Computed values

1. Ti4InGa (C2/m): DFT-PBEsol volume per atom 17 Å3/atom
2. hexagonal W2Hf (P63/mmc): DFT (r2SCAN) volume per atom 18 Å3/atom [lab value: W2Hf (Fd-3m): volume = 18.28 Å³/atom (diffraction)]
3. wolframite-type nickel(II) molybdate (P2/c), +1.6% uniaxial deformation along [010]: SevenNet-0 (machine-learned potential) volume per atom 11 Å3/atom
4. monoclinic WMoSrS6 (C2): DFT-PBEsol volume per atom 23 Å3/atom